DFT results

InP, (001)-plane biaxial strain: -1.5%; GFN1-xTB (tight binding) (remark: without LO-TO splitting); highest zone-center phonon frequency: 341 cm⁻¹ [expt.: unstrained InP (zinc blende, F-43m): highest zone-centre phonon = 305 cm⁻¹ (single crystal, 300 K, Raman scattering)]
ordered In$_{0.5}$Ga$_{0.5}$N (R$\bar{3}$m, #166), in the InAlN$_{2}$ lattice; PBE (remark: without LO-TO splitting); highest zone-center phonon frequency: 593 cm⁻¹
ordered AlP$_{0.5}$As$_{0.5}$ (R3m, #160), in the Ga$_{2}$PAs lattice; HSE06; calculated smallest direct gap: 2.896 eV
HgSb (Pbca, #61); revTPSS; calculated band gap: 0.00 eV
ordered Ga$_{1.5}$Al$_{0.5}$O$_{3}$ (Cm, #8), +1% [010] uniaxial strain; GFN1-xTB (tight binding); energy relative to the unstrained cell: 0.584 meV/atom; uniaxial stress, positive in tension: 1.694 GPa
C$_{2}$MoSi (P6$_{3}$mc, #186); LDA; formation energy: 0.29 eV per atom
O$_{8}$SiTi$_{3}$ (C2/m, #12); LDA (remark: doubtful: it includes the strain energy of another functional's geometry); formation energy: -3.31 eV per atom
SiGe (Imm2); MACE-MPA-0 (machine-learned potential); volume: 21.7 Å³ per atom
ordered In$_{0.5}$Ga$_{0.5}$AlO$_{3}$ (R3, #146); PBEsol; bulk modulus: 208 GPa
Bi$_{6}$Fe$_{2}$Sm$_{5}$ (Pbam, #55); PBE; lattice constant a: 11.99 Å; lattice constant b: 14.62 Å; lattice constant c: 4.413 Å
La4Zr3O12 (R-3); PBE; hole mass (harmonic mean over directions): 1.183 m_e
Pt$_{4}$ScZr (F$\bar{4}$3m, #216), in the ScZrIr$_{4}$ lattice; PBEsol; calculated band gap: 0.00 eV
cubic NSc; PBEsol; Poisson's ratio (Hill average): 0.191; longitudinal speed of sound in a polycrystal: 9.979 km/s; transverse speed of sound in a polycrystal: 6.165 km/s; elastic Debye temperature: 905.2 K [expt.: Debye temperature = 721 K]
S$_{3}$SeSnTa, nanosheet, biaxially strained in plane by +4%; PBEsol; mean distance to the nearest neighbour: 2.493 Å; height between the outermost atoms: 2.878 Å; shortest distance from Ta to its first shell of neighbours: 2.347 Å; longest distance from Ta to its first shell of neighbours: 2.686 Å
ordered Hf$_{0.5}$Zr$_{0.5}$NiSn (R3m, #160), +2% strain along [0001], no Poisson relaxation; PBE; calculated smallest direct gap: 0.890 eV
CdLa$_{2}$Pb (Amm2, #38); WC; mean Fermi velocity: 1.813 10⁵ m/s
C$_{4}$Si$_{4}$SnV (P3m1, #156); r²SCAN; density of states within about 0.2 eV of the Fermi level: 0.273 states/eV per atom; spin polarisation near the Fermi level: 24.55 %; largest spin moment on one atom: 2.348 μB
GeO$_{6}$SiZr (P2, #3); HSE06@PBE; calculated band gap: 6.18 eV
P$_{4}$Re$_{2}$TaW (Amm2, #38); r²SCAN; density: 12.30 g/cm³; mean distance to the nearest neighbour: 2.446 Å; lattice constant a: 3.243 Å; lattice constant b: 6.349 Å; lattice constant c: 11.29 Å; mean distance from the Re site to its 6 nearest neighbours: 2.454 Å
MoNb$_{2}$Ru$_{9}$ (P4/mmm, #123); r²SCAN; lattice constant a: 3.856 Å; lattice constant c: 11.61 Å; density: 11.46 g/cm³; mean distance to the nearest neighbour: 2.708 Å; shortest distance from Ru to its first shell of neighbours: 2.692 Å; longest distance from Ru to its first shell of neighbours: 2.781 Å
O$_{6}$PbSrTi$_{2}$ (Amm2, #38); PBEsol (remark: without LO-TO splitting); highest zone-center phonon frequency: 720 cm⁻¹
MoN$_{2}$Ti (R$\bar{3}$m, #166); AM05; density of states within about 0.2 eV of the Fermi level: 0.564 states/eV per atom; mean Fermi velocity: 5.213 10⁵ m/s
Cr$_{2}$Ge$_{6}$Ti (C222, #21); rSCAN; density of states within about 0.2 eV of the Fermi level: 0.433 states/eV per atom; spin polarisation near the Fermi level: 13.70 %; largest spin moment on one atom: 2.227 μB
F$_{6}$InY (P4/mmm, #123), (110)-plane biaxial strain: -1.5%; r²SCAN; energy relative to the unstrained cell: 3.750 meV/atom; mean in-plane stress, positive in tension: -2.142 GPa
Ni2In-type Cu$_{2}$In; PBE; lattice constant a: 4.478 Å; lattice constant c: 5.374 Å; density: 8.610 g/cm³; mean distance to the nearest neighbour: 2.619 Å [expt.: a = 4.27, c = 5.24 Å (NiAs type, composition may deviate from nominal)]
InLi (Pm$\bar{3}$m, #221), in the LiPb lattice; revPBE+D3(BJ); bulk modulus: 18 GPa [expt.: unstrained InLi (NaTl type, Fd-3m): bulk modulus = 39 GPa]
GeNa$_{2}$O$_{3}$ (Cmc2$_{1}$, #36), pressure: 20 GPa; LDA; calculated band gap: 3.11 eV
Hg$_{5}$S$_{6}$Zn (Pm, #6); SevenNet-l3i5+D3(BJ) (machine-learned potential) (remark: without LO-TO splitting); highest zone-center phonon frequency: 302 cm⁻¹
AlGa$_{3}$In$_{2}$N$_{6}$ (P3m1, #156); SevenNet-0 (machine-learned potential); formation energy: -0.41 eV per atom
ordered In$_{0.375}$Ga$_{0.25}$Al$_{0.375}$N (P3m1, #156), -1.2% [11$\bar{2}$0] uniaxial strain; PBE; energy relative to the unstrained cell: 1.309 meV/atom; uniaxial stress, positive in tension: -2.631 GPa
AsFSr$_{2}$ (P4/mmm, #123), (001)-plane biaxial strain: -3%; PBEsol (remark: without LO-TO splitting); highest zone-center phonon frequency: 303 cm⁻¹
CdInSeTe (P4/mmm, #123); PBE+rVV10L; density of states within about 0.2 eV of the Fermi level: 0.220 states/eV per atom; mean Fermi velocity: 11.50 10⁵ m/s